First-principles data

Y6MoO12 (R-3) / HSE06 / cell volume per atom: 13 Å^3/atom
ThPtSi (P-6m2) / r2SCAN / cell volume per atom: 21 Å^3/atom
C1 N3 Ti4 (I4/mmm) / r2SCAN / cell volume per atom: 10 Å^3/atom
Co4 Ga1 Ge3 (R3) / r2SCAN / cell volume per atom: 12 Å^3/atom
PbSb2O6-type CaSb2O6 (P-31m) / r2SCAN+rVV10 / cell volume per atom: 13 Å^3/atom; vs lab value: volume 13.27 Å³/atom (294 K, diffraction)
Cd3 Cu1 (P4_2/mnm) / r2SCAN / cell volume per atom: 20 Å^3/atom
Y4RuIn3 (P4/mmm) / r2SCAN / cell volume per atom: 25 Å^3/atom
CdIn4P4Se (I-4) / r2SCAN+rVV10 / cell volume per atom: 26 Å^3/atom
YSbTe (Pnma) / r2SCANh / cell volume per atom: 28 Å^3/atom
Ta2NiS4 (P-3m1) / r2SCAN+rVV10 / cell volume per atom: 17 Å^3/atom
As1 I7 (P-42_1m) / r2SCAN+rVV10 / cell volume per atom: 49 Å^3/atom
Ag3 Ga2 In1 Se6 (I-4) / r2SCAN / cell volume per atom: 26 Å^3/atom
C1 Ga1 Nb1 Sc1 (P6_3mc) / r2SCAN / cell volume per atom: 15 Å^3/atom
BaSr2(PO4)2 (R-3m) / HSE06 / cell volume per atom: 13 Å^3/atom
rhombohedral Sb2Te3 (R-3m) / vdW-DF-cx / cell volume per atom: 32 Å^3/atom; vs lab value: volume 31.97 Å³/atom (302 K, diffraction)
C3 Mo2 Ti2 (C2/m) / r2SCAN / cell volume per atom: 11 Å^3/atom
ordered Mg0.8Zn0.2S (R3m) / r2SCAN+rVV10 / cell volume per atom: 22 Å^3/atom
O12 Sr3 Ta4 (Im-3) / r2SCAN / cell volume per atom: 13 Å^3/atom
Zr4NiP (P4/mcc) / r2SCAN / cell volume per atom: 19 Å^3/atom
Au1 Mg3 Pd4 (Pmmm) / r2SCAN / cell volume per atom: 16 Å^3/atom
C5 Sc1 Ta4 (I4/m) / r2SCAN / cell volume per atom: 11 Å^3/atom
N3 W1 Y1 (C2/c) / HSE06+D3 / cell volume per atom: 14 Å^3/atom
Li5 Ni2 O12 P3 (P2_1/m) / r2SCAN+U / cell volume per atom: 11 Å^3/atom
ordered MoSe1.5S0.5 (P3m1) / r2SCAN+rVV10 / cell volume per atom: 20 Å^3/atom